{"formula": "Fe2Ta3", "sg": "I4/mmm, No. 139", "xc": "DFT (PBEsol)", "mass per unit volume [g/cc]": 14.56, "mean nearest-neighbour (NN) spacing [Å]": 2.641, "cell parameter a [Å]": 3.105, "unit-cell parameter c [Å]": 15.49, "average distance from Fe to its 9 nearest neighbors [Å]": 2.610}
{"formula": "B2 Mo0.5W0.5", "sg": "Pm-3m, No. 221", "case": "(1,1) superlattice", "xc": "EAM (force field)", "G_Hill [GPa]": 137.4, "Young's modulus (Voigt–Reuss–Hill average) [GPa]": 356.9, "Poisson's ratio from the Hill-averaged bulk and shear moduli": 0.299, "longitudinal wave velocity of the polycrystalline aggregate [km s⁻¹]": 5.723, "transverse acoustic velocity vT in polycrystalline form [km s⁻¹]": 3.067, "Debye temperature from elastic wave velocities [K]": 405.5}
{"formula": "Pd3S", "sg": "Cmcm, No. 63", "xc": "HSE06 hybrid DFT", "density of states N(E) averaged over approximately EF ± 0.4 eV [states/eV per atom]": 0.297}
{"formula": "TaSbRh6", "sg": "P4/mmm, No. 123", "case": "(2,2) superlattice", "xc": "r2SCAN meta-GGA", "density of states N(E) averaged over approximately EF ± 0.4 eV [states/eV per atom]": 0.610}
{"formula": "Cd5ZnSeSTe4", "sg": "P3m1, No. 156", "case": "(1,1) superlattice", "xc": "r2SCAN meta-GGA", "atomic volume [Å³/atom]": 31.3}
{"formula": "lead hafnate (PbHfO3)", "sg": "Amm2, No. 38", "xc": "r2SCAN meta-GGA", "cell parameter a [Å]": 4.109, "b-axis lattice constant [Å]": 5.827, "unit-cell parameter c [Å]": 5.923, "mass per unit volume [g/cc]": 10.16, "mean nearest-neighbour (NN) spacing [Å]": 2.101, "average distance from Hf to its 6 nearest neighbors [Å]": 2.080}
{"formula": "Ag3Cu3Ti2", "sg": "P21/m, No. 11", "case": "(2,2) superlattice", "xc": "r2SCAN meta-GGA", "formation energy from the elements [eV atom⁻¹]": 0.06}
{"formula": "MoCoTa", "sg": "Imma, No. 74", "case": "(1,1) superlattice", "xc": "DFT-LDA", "remark": "doubtful: it includes the strain energy of another functional's geometry", "formation energy from the elements [eV atom⁻¹]": -0.08}
{"formula": "MgAs2", "sg": "I4122, No. 98", "xc": "r2SCAN meta-GGA", "orientationally averaged effective hole mass (harmonic average) [m_e]": 0.325, "G_Hill [GPa]": 20.59, "Young's modulus (Voigt–Reuss–Hill average) [GPa]": 53.29, "second-order elastic constant C11 [GPa]": 52.66, "second-order elastic constant C12 [GPa]": 39.39, "second-order elastic constant C13 [GPa]": 29.61}
{"formula": "NbW5", "sg": "C2/m", "xc": "vdW-DF3-opt2", "density of states N(E) averaged over approximately EF ± 0.4 eV [states/eV per atom]": 0.428}
{"formula": "Nd2InAl", "sg": "P4/mmm", "xc": "DFT (PBEsol)", "mass per unit volume [g/cc]": 6.874, "mean nearest-neighbour (NN) spacing [Å]": 3.200, "cell parameter a [Å]": 3.728, "average distance from Al to its 8 nearest neighbors [Å]": 3.168}
{"formula": "zirconium germanate (ZrGeO4)", "sg": "Cmmm, No. 65", "xc": "DFT (PBEsol)", "atomic volume [Å³/atom]": 11.1, "measured": "ZrGeO4 (I41/a): volume 10.41 Å³/atom (diffraction)"}
{"formula": "ordered Zr0.5Ti0.5Ir2Cu", "sg": "P4/mmm, No. 123", "case": "(1,1) superlattice", "xc": "MS-PBEl", "remark": "doubtful: it includes the strain energy of another functional's geometry", "formation energy from the elements [eV atom⁻¹]": -0.53}
{"formula": "ordered Hf0.5Ti0.5Nb2", "sg": "Amm2, No. 38", "case": "(1,1) superlattice", "xc": "HSE06 hybrid DFT", "density of states N(E) averaged over approximately EF ± 0.4 eV [states/eV per atom]": 1.079}
{"formula": "TaTeSe3", "sg": "Ama2, No. 40", "xc": "DFT (PBEsol)", "density of states N(E) averaged over approximately EF ± 0.4 eV [states/eV per atom]": 0.320}
{"formula": "ordered Mo1.5W1.5Si", "sg": "R32, No. 155", "case": "(1,1) superlattice", "xc": "r2SCAN meta-GGA", "formation energy from the elements [eV atom⁻¹]": -0.20}
{"formula": "Nb2Hf", "sg": "Cmcm, No. 63", "xc": "DFT (PBEsol)", "atomic volume [Å³/atom]": 18.8}
{"formula": "ordered AgAl0.5Ga0.5S2", "sg": "P2221, No. 17", "case": "(2,2) superlattice", "xc": "HSE06 hybrid DFT", "mass per unit volume [g/cc]": 4.250, "mean nearest-neighbour (NN) spacing [Å]": 2.344, "cell parameter a [Å]": 5.751, "b-axis lattice constant [Å]": 10.41, "unit-cell parameter c [Å]": 5.753, "average distance from Al to its 4 nearest neighbors [Å]": 2.259}
{"formula": "Ba2GaNbO6", "sg": "Fm-3m", "xc": "r2SCAN meta-GGA", "remark": "doubtful", "orientationally averaged effective hole mass (harmonic average) [m_e]": 1.318}
{"formula": "ordered ZrCuSn0.5Si0.5P", "sg": "P-4m2, No. 115", "xc": "optB88-vdW", "density of states N(E) averaged over approximately EF ± 0.4 eV [states/eV per atom]": 0.201}
{"formula": "SnGaCuAuLa", "sg": "Pma2, No. 28", "case": "(2,2) superlattice", "xc": "DFT (PBEsol)", "atomic volume [Å³/atom]": 20.5}
{"formula": "ordered Hf0.25Ti0.25Zr0.5S0.5Se1.5", "sg": "Pm, No. 6", "case": "(1,1) superlattice", "xc": "r²SCAN0", "median energy of optical transitions [eV]": 4.964}
{"formula": "ordered Ta0.5Nb0.5S2", "sg": "P-6m2, No. 187", "case": "(3,3) superlattice", "xc": "OFR2", "density of states N(E) averaged over approximately EF ± 0.4 eV [states/eV per atom]": 0.676}
{"formula": "AlZnY2", "sg": "P4/mmm, No. 123", "xc": "mBEEF", "density of states N(E) averaged over approximately EF ± 0.4 eV [states/eV per atom]": 0.541}
{"formula": "Rh3Pt3Zr4Hf2", "sg": "Pmmn, No. 59", "case": "(2,2) superlattice", "xc": "PET-MAD-S 1.6 (machine-learned potential)", "atomic volume [Å³/atom]": 18.5}
{"formula": "Cu2AgI4", "sg": "P-42m, No. 111", "xc": "HSE06 hybrid DFT", "remark": "doubtful: it includes the strain energy of another functional's geometry", "formation energy from the elements [eV atom⁻¹]": -0.36}
{"formula": "Al4Pt3Ni3Co2", "sg": "Pm, No. 6", "case": "(1,1) superlattice", "xc": "DFT (PBEsol)", "formation energy from the elements [eV atom⁻¹]": -0.47}
{"formula": "CoRhPtW", "sg": "Pma2, No. 28", "case": "(2,2) superlattice", "xc": "HSE06 hybrid DFT", "density of states N(E) averaged over approximately EF ± 0.4 eV [states/eV per atom]": 0.460, "near-EF spin polarization [%]": 5.92, "largest local spin magnetic moment μ_spin [μ_B]": 2.081}
{"formula": "Pb3Se2I2", "sg": "C2/m, No. 12", "xc": "DFT (PBEsol)", "atomic volume [Å³/atom]": 35.4}
{"formula": "Ni3Mo", "sg": "Pm-3m, No. 221", "xc": "r2SCAN meta-GGA", "total magnetic moment per atom [μB/atom]": 0.51}
{"formula": "1T-palladium diselenide", "xc": "optB88-vdW", "incompressibility [GPa]": 55}
{"formula": "Pd2V", "sg": "Immm, No. 71", "xc": "r2SCAN meta-GGA", "formation energy from the elements [eV atom⁻¹]": -0.28}